Computed values

L10 NiCu in No. 123 by SevenNet-0 (machine-learned potential) => volume 11 Å³/atom
Nb2WMo2 in No. 12 by PBEsol => volume 16 Å³/atom
WMoN in R3m by MACE-MPA-0 (machine-learned potential) => volume 12 Å³/atom
Ba2SrZrSn2O9 in No. 156 by PBE => volume 15 Å³/atom
BVS4 in No. 82 by PET-MAD-S 1.6+D3(BJ) (machine-learned potential) => volume 20 Å³/atom
BaPbSr2Sn4O12 in I4/mmm by MACE-MPA-0 (machine-learned potential) => volume 14 Å³/atom
zircon-type hafnium orthosilicate by PBE => volume 11 Å³/atom; vs lab value: volume = 10.73 Å³/atom (diffraction)
trirutile-type lithium hexafluorotitanate by SevenNet-l3i5 (machine-learned potential) => volume 11 Å³/atom; vs lab value: volume = 10.64 Å³/atom (diffraction)